Calculations on CdCl2 [R-3m] (under biaxial strain of -0.75% in the (0001) plane) with PET-OMat-S+D3(BJ) (machine-learned potential) yield a volume per atom of 25.0 A^3/atom. Experimentally, unstrained CdCl2 (R-3m) has a volume of 24.94 Å³/atom (diffraction). With DFT (PBE), we obtain for AlMnRu6 [P4/mmm] a volume per atom of 13.7 A^3/atom. With rev-vdW-DF2, we obtain for PdSeS [P21/c] (+1% uniaxial strain along [001]) a volume per atom of 19.9 A^3/atom. With DFT (PBE), we obtain for AsEuNSn [P3m1] a volume per atom of 22.9 A^3/atom.